Computed values

compound	symmetry	case	theory	remark	result	experiment
SnGe5C2	Cmm2	pressurized to 2 GPa	DFT-r2SCAN	-	lowest optical phonon at the zone centre (negative if imaginary) 85.13 cm⁻¹	-
Al4InSb3As2	I-4m2	-	DFT-PBEsol	-	volume 27.6 Å³/atom	-
NbTaK2O6	Imm2	-	DFT-HSE06	-	lattice constant a 5.674 Å; lattice constant b 7.932 Å; lattice constant c 5.692 Å; density 5.809 g/cm³; mean distance to the nearest neighbour 2.081 Å	-
PbSn3Rh2	Fmm2	-	DFT-PBEsol	-	density of states within about 0.2 eV of the Fermi level 0.414 states/eV per atom; shear modulus (Hill average) 51.23 GPa; Young's modulus (Hill average) 134.2 GPa; Poisson's ratio (Hill average) 0.310; longitudinal speed of sound in a polycrystal 4.172 km/s; transverse speed of sound in a polycrystal 2.190 km/s	-
chalcopyrite AgGaS2	I-42d	-	GW (G0W0@r2SCAN)	-	calculated band gap 2.29 eV	band gap = 2.7 eV (77 K, photoluminescence excitation)
AlMgBa	I4/mmm	uniaxial strain ε = +1% along [110]	DFT-r2SCAN	-	lattice constant a 4.892 Å; lattice constant c 16.15 Å; density 3.242 g/cm³; mean distance to the nearest neighbour 3.150 Å; shortest distance from Ba to its first shell of neighbours 3.665 Å; longest distance from Ba to its first shell of neighbours 4.260 Å	-
Co4Fe3Ge	P4/mmm	pressurized to 4 GPa	PBEsol+DMFT	-	calculated band gap 0.00 eV	-
In2ScAlN4	Cmmm	-	rVV10	doubtful	hole mass (harmonic mean over directions) 0.465 m_e	-
barium disilicide (BaSi2)	C2/m	-	DFT-HSE06	doubtful: it includes the strain energy of another functional's geometry	energy relative to the P-3m1 structure 73.89 meV/atom	-
Ni2Ta5	I4/mmm	constrained to the Ta5Pd2 lattice	DFT-r2SCAN	without LO-TO splitting	highest zone-center phonon frequency 188 cm-1	-
Mo2Ti	Fd-3m	-	DFT-r2SCAN	-	density 7.907 g/cm³; mean distance to the nearest neighbour 2.761 Å; lattice constant a 7.385 Å; mean distance from Mo to its 6 nearest neighbours 2.611 Å	-
HgPb3STe3	R3m	-	HISS	-	volume 40.3 Å³/atom	-